First-principles data

Formula; Symmetry; Case; measured; Theory; Net magnetic moment [μB per atom]
Na5NiSO2; P4/mmm, No. 123; -; -; r2SCAN; 0.11
CdI2-type FeBr2; -; uniaxial [11-20] strain of +2%; unstrained FeBr2 (P-3m1): saturation moment per atom 1.416 μB (in a saturating field, 4.2 K, magnetization above the metamagnetic transition at 3.15 T); HSE06; 1.33
Ti9V4Si; P63/mmc; -; -; PBE; 0.00
LaAgV2O6; P4/mmm, No. 123; at a pressure of 2 GPa; -; PBE; 0.19
HfFe6Ga6; Immm, No. 71; -; -; PBE; 0.78
Ba3NiP2O9; P6_3/mmc, No. 194; -; -; PBE+U; 0.13
MnRuIrSn7; Fmm2, No. 42; -; -; PBE; 0.00
LiSrTiH6; F-43m; -3% uniaxial strain along [111], other dimensions held; -; PBEsol; 0.11